OFR2 run on NiNb (Pm-3m) finished: N(E) within ~0.2 eV of EF = 1.442 states/eV per atom, average band velocity magnitude at EF = 3.341 10⁵ m/s
r²SCAN run on Ba2Ag4Sn3P (P-4m2), [110], [001] shear strain component = +4.5% finished: ⟨dNN⟩ = 2.912 Å, shortest Ag–X distance (X in the first shell) = 2.724 Å, longest center-to-vertex distance in the Ag coordination polyhedron = 2.807 Å
r2SCAN+rVV10 run on gamma-GeTe (Pnma) finished: median optical transition energy = 1.493 eV
HSE run on InB3N2P2 (Pmm2), under biaxial strain of +3% in the (010) plane finished: lowest photon energy hν with α ≥ 10 μm⁻¹ = 1.239 eV, R(589 nm) = 32.92 %, refractive index n (λ = 589 nm) = 3.095, k at 589 nm = 1.298, refractive index n (λ = 193 nm) = 2.277, k at 193 nm = 0.671
r²SCAN run on Sn3GeO8 (Immm) finished: ρ = 6.735 g/cm3, ⟨dNN⟩ = 1.965 Å, lattice parameter a = 6.253 Å, length of lattice vector b = 6.617 Å, lattice constant c = 6.635 Å, mean bond length between the Sn site and its 6 nearest neighbours = 2.058 Å
PBEsol+D3(BJ) run on Cd5MgS3Se3 (P3m1) finished: calculated direct band gap = 0.796 eV
HSE run on PdAu2AgIn2 (R3m) finished: calculated band-gap energy = 0.00 eV
GGA-PBEsol run on CuCo2CrO4 (C2/m), under biaxial strain of +1.6% in the (001) plane finished: volume = 10.1 Å³ per atom
LDA run on TiTa2VS8 (P2/m) finished: N(E) within ~0.4 eV of EF = 0.554 states/eV per atom, spin polarization near EF = 13.46 %, largest single-site spin moment (m_max) = 0.926 Bohr magnetons
rVV10 run on LuTaS4 (P2/m) (remark: without LO-TO splitting) finished: highest Γ-point phonon frequency = 340 cm⁻¹
vdW-DF2 run on C6H6AlIO2 (P-1) (remark: doubtful) finished: mh* (harmonic average over directions) = 2.740 m0
rVV10 run on HfPt2Se3Te3 (P3m1) finished: volume = 25.6 Å³ per atom
BEEF-vdW run on NaAc2FeO6 (Fm-3m) (remark: not the ground state) finished: electron effective mass m* = 1.31 m0
SCAN+rVV10 run on SmAuO2 (R-3m) finished: N(E) within ~0.2 eV of EF = 1.267 states/eV per atom, average band velocity magnitude at EF = 0.404 10⁵ m/s, spin polarization near EF = 100 %, largest single-site spin moment (m_max) = 4.973 Bohr magnetons
r²SCAN run on CdZn5Se4Te2 (P31m), under biaxial strain of -1.6% in the (0001) plane finished: electron effective mass m* = 0.13 m0
AM05 run on TiIr (Pm-3m), at 8 GPa finished: volume = 14.1 Å³ per atom; vs experimental value: TiIr (P4/mmm) at ambient pressure: volume = 14.74 Å³/atom (diffraction)
r²SCAN run on CdAs2 (I4_122), under biaxial strain of -0.8% in the (100) plane finished: calculated band-gap energy = 0.62 eV; vs experimental value: unstrained CdAs2 (I4122): band gap = 1.0 eV (approximate value, crystalline)
PBEsol+D3 run on CaPbAl2O5 (Cm) finished: mh* (harmonic average over directions) = 1.472 m0
MACE-MPA-0 (machine-learned potential) run on CuO (Cmce), uniaxial [100] strain of +0.5% (remark: doubtful: it relaxed to a cell whose proportions differ from the given one's by over 8%) finished: E(ε) − E(0) = 0.232 meV per atom, tension-positive uniaxial stress = 1.328 GPa
GGA-PBEsol run on MgCd2Hg2Te5 (C2/m), at 8 GPa finished: volume = 24.2 Å³ per atom
MACE-MPA-0 (machine-learned potential) run on SrLa2SnO6 (R3), under biaxial strain of +2% in the (0001) plane finished: volume = 16.6 Å³ per atom
r²SCAN run on MgHgGe2P4 (I-4), uniaxial [001] strain of -1.2% finished: volume = 22.1 Å³ per atom
MACE-MPA-0+D3(BJ) (machine-learned potential) run on HgIn4As4Te (R3m) finished: C44 = 11.35 GPa, Poisson's ratio (Voigt–Reuss–Hill average) = 0.368, polycrystalline longitudinal sound velocity = 3.515 km/s, aggregate shear-wave velocity VS = 1.604 km/s, elastic Debye temperature θD = 173.2 K
r²SCAN run on TiMnFe4 (F-43m) (remark: doubtful) finished: N(E) within ~0.2 eV of EF = 0.527 states/eV per atom, spin polarization near EF = 27.41 %, largest single-site spin moment (m_max) = 3.631 Bohr magnetons
PET-OMat-S (machine-learned potential) run on WFe5 (P-62m) finished: Voigt–Reuss–Hill shear modulus = 78.00 GPa, aggregate Young's modulus Y (VRH) = 189.8 GPa, C11 = 230.6 GPa, C12 = 101.4 GPa, C13 = 21.31 GPa, C33 = 259.1 GPa
SCAN run on ZrTe (P6_3mc) finished: formation energy per atom = -0.41 eV per atom
GGA-PBEsol run on SrGeS2 (P4/mmm) (remark: without LO-TO splitting) finished: highest Γ-point phonon frequency = 288 cm⁻¹
r²SCAN run on Ti3Ag3Au (Cmcm), Cmcm-ordered, unlike-pair fraction 44% finished: magnetic moment = 0.10 Bohr magnetons per atom
r²SCAN run on NaSrSbCl6 (P312), fixed NaCaSbCl6 cell finished: bulk modulus B0 = 27 GPa
r²SCAN run on IrNi6Au (P4/mmm) finished: N(E) within ~0.2 eV of EF = 1.066 states/eV per atom, spin polarization near EF = -65.34 %, largest single-site spin moment (m_max) = 0.934 Bohr magnetons
GGA-PBEsol run on MgMnSn (P4/nmm), spins alternating (001) planes finished: N(E) within ~0.4 eV of EF = 0.611 states/eV per atom, largest single-site spin moment (m_max) = 2.342 Bohr magnetons, energy relative to the FM-initialized state = -12.87 meV per Mn atom
HSE06+D3(BJ) run on C16H10ZnN4O2 (P-1) (remark: doubtful) finished: electron effective mass m* = 5.18 m0